Simulation summary

crystal; space group; system; measured; method; remark; result
Zn₅CdO₆; No. 12; -; -; HSE06; -; "theoretical largest Eg near the Fermi energy 2.154 eV; theoretical occupied-unoccupied gap 2.154 eV"
AuScO₃; No. 65; -; -; r2SCAN+D3(BJ); -; "theoretical largest Eg near the Fermi energy 1.003 eV; theoretical occupied-unoccupied gap 1.003 eV"
CdF₂; No. 136; In_Cd, on 1 of 8 sublattice sites; undoped CdF2 (cubic fluorite, Fm-3m): band gap 8.0 eV; HSE06; -; "theoretical largest Eg near the Fermi energy 4.455 eV; theoretical occupied-unoccupied gap 0.000 eV"
SnSrS₃; No. 148; -; -; r2SCAN; -; "theoretical largest Eg near the Fermi energy 2.044 eV; theoretical occupied-unoccupied gap 2.044 eV"
SrGeV₂O₈; No. 147; Vac_V×, supercell size: 36 atoms; -; PBEsol; doubtful; theoretical largest Eg near the Fermi energy 1.364 eV
Ba2WO5; Pnma; Te substituting for W, 1 in 4; undoped Ba2WO5 (Pnma): band gap 3.9 eV (powder, UV-vis diffuse reflectance); HSE06; -; "theoretical largest Eg near the Fermi energy 4.379 eV; theoretical occupied-unoccupied gap 4.379 eV"
HgSr₂P₂; No. 36; Sb_P (8-fold site), on 1 of 12 sublattice sites; -; HSE06; -; "theoretical largest Eg near the Fermi energy 0.934 eV; theoretical occupied-unoccupied gap 0.934 eV"
YNa₂KCl₆; No. 146; -; -; GW (G₀W₀@r2SCAN); -; "theoretical largest Eg near the Fermi energy 8.175 eV; theoretical occupied-unoccupied gap 8.175 eV"
BiAg₂O₃; No. 34; Br_O (site 1 of 3), on 1 of 12 sublattice sites; BiAg2O3 (Pnn2): optical gap 1.25 eV (roughly, at an unstated temperature, by spectroscopic ellipsometry, on a polycrystal); HISS; doubtful; theoretical largest Eg near the Fermi energy 1.152 eV
La2Zr2GeO9; C2/m; -; -; r2SCAN; -; "theoretical largest Eg near the Fermi energy 4.397 eV; theoretical occupied-unoccupied gap 4.397 eV"
HfGeO4; P-421m; Si substituting for Ge, 1 in 4; -; r2SCAN; -; "theoretical largest Eg near the Fermi energy 3.418 eV; theoretical occupied-unoccupied gap 3.418 eV"
CuRbC₂; No. 131; N_C, on 1 of 16 sublattice sites; -; vdW-DF2; -; "theoretical largest Eg near the Fermi energy 1.732 eV; theoretical occupied-unoccupied gap 0.000 eV"
AgY₃Ca₃S₈; No. 166; V_Y×, supercell size: 30 atoms; -; RS-DDH; -; "theoretical largest Eg near the Fermi energy 1.149 eV; theoretical occupied-unoccupied gap 1.149 eV; cell spin magnetic moment 1 μ_B; largest on-site spin moment 0.253 μ_B"
Ga5AlAs3Sb3; Pm; -; -; PBEsol0; -; "theoretical largest Eg near the Fermi energy 0.842 eV; theoretical occupied-unoccupied gap 0.842 eV"
ScGa3Al3N7; Cm; -; -; HSE06; -; "theoretical largest Eg near the Fermi energy 4.018 eV; theoretical occupied-unoccupied gap 4.018 eV"
MgPbSnS3; P3m1; neutral Pb vacancy, 24-atom cell; -; HSE06; -; "theoretical largest Eg near the Fermi energy 0.909 eV; theoretical occupied-unoccupied gap 0.909 eV"
AgScNa₂Cl₆; No. 146; Clᵢ×, supercell size: 30 atoms; -; DD-r2SCANH; -; "theoretical largest Eg near the Fermi energy 3.638 eV; theoretical occupied-unoccupied gap 2.260 eV; cell spin magnetic moment 1 μ_B; largest on-site spin moment 0.376 μ_B"
PbSn₁₁Si₂O₁₆; No. 25; -; -; rev-vdW-DF2; -; "theoretical largest Eg near the Fermi energy 1.409 eV; theoretical occupied-unoccupied gap 1.409 eV"
ScLaB₂O₆; No. 148; Y_Sc, on 1 of 4 sublattice sites; -; HSE06; -; "theoretical largest Eg near the Fermi energy 6.569 eV; theoretical occupied-unoccupied gap 6.569 eV"
rock salt CdS; No. 225; -; CdS (wurtzite, P63mc): band gap 2.45 eV (direct); HISS; -; "theoretical largest Eg near the Fermi energy 1.692 eV; theoretical occupied-unoccupied gap 1.692 eV"
Ga2Al2PAs3; Amm2; In substituting for Al (next to 2 As and 2 P), 1 in 8; -; WC; -; "theoretical largest Eg near the Fermi energy 1.089 eV; theoretical occupied-unoccupied gap 1.089 eV"
zinc blende SiC; -; substitutional vanadium on the Si site, 6.25% V substitution; undoped SiC (3C, F-43m): band gap 2.2 eV (bulk); HSE06; doubtful; theoretical largest Eg near the Fermi energy 1.096 eV
InGa6P7; P1; -; -; HSE06; -; "theoretical largest Eg near the Fermi energy 2.300 eV; theoretical occupied-unoccupied gap 2.300 eV"
Nb₂Ba₂O₇; No. 36; Hf_Nb (6-fold site), on 1 of 8 sublattice sites; -; HSE06; -; "theoretical largest Eg near the Fermi energy 1.777 eV; theoretical occupied-unoccupied gap 1.766 eV; cell spin magnetic moment 1 μ_B; largest on-site spin moment 0.506 μ_B"